Computed values

HSE06 run on (100) Ni₂La₂Ca surface (space group Cmmm, No. 65), film thickness 6.2 Å finished: calculated band gap = 0.00 eV
HSE06 run on (110) Pt₃Rh₂ surface (space group I4/mmm, No. 139), film thickness 5.8 Å finished: calculated band gap = 0.00 eV
r2SCAN run on (100) SnPb₄S₅ surface (space group I4/m, No. 87), film thickness 13.9 Å finished: calculated band gap = 0.45 eV [measured: bulk Pb0.8Sn0.2S (alloy, Pnma): band gap = 1.22 eV (295 K, diffuse reflectance)]
HSE12s run on (100) ZnRh₂Y₂ surface (space group C2/c, No. 15), film thickness 4.8 Å finished: calculated band gap = 0.00 eV
HSE06+D3 run on orange HgI₂ (space group I4₁/amd, No. 141), sheet, layer count 1 finished: calculated band gap = 2.92 eV [measured: bulk HgI2 (P42/nmc): band gap = 2.15 eV (298 K, direct)]
HSE06 run on Zr2TaFe, (110) film, about 9 Å thick, with Co for the outermost Fe finished: calculated band gap = 0.00 eV
r2SCAN run on ScAu5 (space group C2/m), (010) surface, 4.1 Å film finished: calculated band gap = 0.00 eV
PBEsol run on V2WSi2, (100) film, about 10 Å thick (on the ordered crystal's own axes) finished: calculated band gap = 0.00 eV
LDA run on SnRhIr (space group Pnma, No. 62) finished: calculated band gap = 0.00 eV
HSEsol run on TiScP (space group P4/nmm, No. 129) finished: calculated band gap = 0.00 eV
PBEsol+DMFT run on (110) AlRhIrMg surface (space group F4̄3m, No. 216), film thickness 4.3 Å finished: calculated band gap = 0.00 eV
rev-vdW-DF2 run on ordered CuS₀.₅Te₀.₅ (space group P4mm, No. 99), sheet, layer count 4 finished: calculated band gap = 0.00 eV
DD-RSH-CAM run on V₂NbTaPbO₁₁ (space group R3m, No. 160) finished: calculated band gap = 5.04 eV
LDA run on (010) ordered Cd₀.₂₅Zn₀.₇₅S₀.₅Se₀.₅ surface (space group Cm, No. 8), film thickness 9.9 Å finished: calculated band gap = 1.91 eV
WC run on (100) MgCa₂S₃ surface (space group Immm, No. 71), film thickness 11.6 Å finished: calculated band gap = 1.76 eV
HSE06 run on AlMn, (100) film, slab thickness of about 8 Å, indexed in the ordered cell, Al atoms nearest the surface replaced with Sn finished: calculated band gap = 0.00 eV
r2SCAN run on (101̄0) Sr₆SiSn₂ surface (space group P6̄2m, No. 189), film thickness 7.5 Å finished: calculated band gap = 0.00 eV
OFR2 run on (001) AlGa₂InIrCa surface (space group Pmma, No. 51), film thickness 21.3 Å finished: calculated band gap = 0.00 eV
r2SCAN run on (100) SnV₇ surface (space group I4/mmm, No. 139), film thickness 10.6 Å finished: calculated band gap = 0.00 eV
PBE0@PBE run on ordered GaTe₀.₅Se₀.₅ (space group P3m1, No. 156) finished: calculated band gap = 1.68 eV [measured: GaTe0.5Se0.5 (alloy, monoclinic, C2/m): band gap = 1.8 eV (nanostructure, photoluminescence)]
HSE06 run on (100) AlPt₂Mg surface (space group I4/mmm, No. 139), film thickness 4.1 Å finished: calculated band gap = 0.00 eV
GAM run on Al₄CuAu₃La₂ (space group P4̄m2, No. 115) finished: calculated band gap = 0.00 eV
LDA run on V11Co (space group Immm), (001) surface, 18.4 Å film finished: calculated band gap = 0.00 eV
HSE06 run on Mn3P (space group Cmcm), (001) surface, 6.9 Å film (remark: not the ground state) finished: calculated band gap = 0.00 eV [measured: bulk Mn3P (I-4): band gap = 0 eV (a metal, no gap)]